Simulation summary

At the GGA-PBEsol level, rhombohedral SrAg₂Ga (R3̄m) (uniaxial strain ε = -1.6% along [11̄00]) shows a N(E) within ~0.2 eV of E_F of 0.497 states/eV per atom, an average electron speed at the Fermi level of 6.782 10⁵ m/s, a ΔE vs. the undeformed cell of 1.870 meV per atom and a σ_uniaxial (tensile > 0) of -1.419 GPa.
At the AM05 level, trigonal Cd₂BeSSe₂ (P3m1) (remark: doubtful: it includes the strain energy of another functional's geometry) shows an E_form of -0.58 eV per atom.
At the r²SCAN level, rhombohedral InGaZnO₄ (R3m) (uniaxial [112̄0] strain of -4.5%, laterally clamped) shows a mean nearest-neighbour (NN) spacing of 1.951 Å, a shortest bond length from O to its first coordination sphere of 1.866 Å and a maximum distance from O to its first-shell neighbors of 2.177 Å.
At the GGA-PBEsol level, orthorhombic IrRh₂Zn (Cmmm) shows a mean atomic volume of 13.6 Å³/atom.
At the DFT-LDA level, hexagonal Ca₂NI (P6₃/mmc) (0.5 GPa) shows a calculated bandgap energy of 2.23 eV.
At the r²SCAN level, Li2KInCl6 (R-3) shows a static dielectric constant of 6.6.
According to GGA-PBEsol, triclinic Ru₄Al₃In₉ (P1) (-1.2% (001) biaxial strain) has a ΔE vs. the undeformed cell of 3.312 meV per atom and a mean in-plane stress σ_∥ (positive = tensile) of -2.197 GPa.
According to optB88-vdW, LaAuSe2 (Pnnm) (-4.5% biaxial strain in the (010) plane) has a calculated direct gap E_g,dir of 1.423 eV.
According to vdW-DF3-opt2, orthorhombic VIr₃ (Pmmn) has a mean atomic volume of 13.8 Å³/atom. As measured, VIr3 (Pm-3m) has a volume of 13.83 Å³/atom (diffraction).
According to r²SCAN, orthorhombic BiGaO₃ (Pcca) (+1.5% (010) biaxial strain) has a cell length a of 5.513 Å, a b-axis lattice constant of 5.075 Å, a lattice parameter c of 10.12 Å, a D_calc of 7.664 g/cc, a mean nearest-neighbour (NN) spacing of 1.918 Å and a shortest bond length from Ga to its first coordination sphere of 1.850 Å. In the lab, BiGaO3 (Pcca) shows a = 5.416, b = 5.133, c = 9.937 Å (time-of-flight neutron powder diffraction, on the paper's own axes).
At the HSE12 level, rhombohedral Mg₃Hg₂Se₅ (R3m) shows a calculated direct gap E_g,dir of 1.603 eV.
At the HSEsol level, NiCuSb2 (P-3m1) (+2% biaxial strain in the (11-20) plane, other dimensions held) shows a N(E) within ~0.2 eV of E_F of 0.277 states/eV per atom, an average electron speed at the Fermi level of 9.409 10⁵ m/s, a ΔE vs. the undeformed cell of 10.23 meV per atom and a mean in-plane stress σ_∥ (positive = tensile) of 4.294 GPa.
According to DD-r2SCANH, cubic CaAgRhH₆ (F4̄3m) (uniaxial strain ε = -0.75% along [001]) has a calculated direct gap E_g,dir of 5.168 eV.
At the GGA-PBEsol level, trigonal CaMg₂AsBi (P3m1) (remark: without LO-TO splitting) shows a maximum zone-center phonon frequency (no LO-TO splitting) of 259 cm⁻¹.
According to GGA-PBEsol, orthorhombic Al₃BP₃As (Pmm2) (+0.75% (001) biaxial strain) (remark: doubtful) has an average high-frequency dielectric constant of 9.821 and an orientationally averaged refractive index in the long-wavelength limit of 3.134.
According to r²SCAN, hexagonal Sn₂PbSi (P6̄m2) (uniaxial [0001] strain of -3%, laterally clamped) has a lowest zone-center optical phonon frequency (negative if imaginary) of 16.21 cm⁻¹.
According to HSE, tetragonal Ta₂Nb₄Mo₃W₃ (I4/mmm) has a mean atomic volume of 16.6 Å³/atom.
At the r²SCAN level, rhombohedral MgCdZn₃S₅ (R3m) (+1% (0001) biaxial strain) shows a lowest zone-center optical phonon frequency (negative if imaginary) of 35.65 cm⁻¹, an average high-frequency dielectric constant of 5.072, an orientationally averaged refractive index in the long-wavelength limit of 2.252 and a birefringence Δn (n_e − n_o) of -0.025.
According to GGA-PBEsol, orthorhombic Y₄Te₅Se₃ (Fmm2) has a calculated bandgap energy of 0.00 eV.
At the GGA-PBEsol level, tetragonal MgLaRu₂Ge₂ (P4mm) shows an intrinsic resistivity at 300 K of 62.8 μΩ-cm.
According to r²SCAN, Ti3CuN (P63/mmc) (on the lattice of Ti3AuN) (remark: doubtful) has an intrinsic resistivity at 300 K of 90.1 μΩ-cm.
According to PET-OMat-S (machine-learned potential), monoclinic VSeTe (C2/m) (remark: doubtful: it relaxed to a cell whose proportions differ from the given one's by over 8%) has a mean atomic volume of 26.7 Å³/atom.
At the r2SCAN+SOC level, monoclinic ScInF₄ (C2/c) (remark: doubtful: it includes the strain energy of another functional's geometry) shows an E_form of -3.45 eV per atom.
At the r²SCAN level, orthorhombic LiAg₂Cu₂ (Cmcm) shows an average distance from Li to its 12 nearest neighbors of 2.764 Å.
At the DFT-LDA level, Hf6AuSn (Pm-3) (remark: doubtful: it includes the strain energy of another functional's geometry) shows an E_form of -0.31 eV per atom.
At the r²SCAN level, rhombohedral MgSc₂HfO₆ (R3̄) (remark: doubtful) shows an electron band mass of 3.00 mₑ.
According to PBEsol+D3(BJ), rhombohedral Li₅H₄F (R3̄m) (remark: doubtful: it includes the strain energy of another functional's geometry) has an E_form of -1.01 eV per atom.
According to r²SCAN, MgCr2SnO6 (R3) (remark: doubtful) has a hole eff. mass (directional harmonic avg.) of 3.574 mₑ.
At the HISS level, tetragonal Rh₂MnAl (P4/mmm) (remark: without LO-TO splitting) shows a maximum zone-center phonon frequency (no LO-TO splitting) of 299 cm⁻¹.
According to GGA-PBEsol, tetragonal MnCo₅Sb (P4/mmm) has a mean atomic volume of 12.1 Å³/atom.
At the HSE level, orthorhombic W₂Nb (Cmcm) (+2.4% (100) biaxial strain) shows a N(E) within ~0.2 eV of E_F of 0.387 states/eV per atom, a ΔE vs. the undeformed cell of 28.77 meV per atom and a mean in-plane stress σ_∥ (positive = tensile) of 11.51 GPa.
At the GGA-PBEsol level, orthorhombic CaTi₂N₃ (Immm) shows a N(E) within ~0.2 eV of E_F of 0.368 states/eV per atom, a G_VRH of 103.3 GPa, a VRH-averaged elastic modulus E of 260.2 GPa, a ħω_p (directional average) of 2.984 eV, a direction-averaged ρλ of 20.32 10⁻¹⁶ Ω m² and a Poisson's ratio (Voigt–Reuss–Hill average) of 0.260.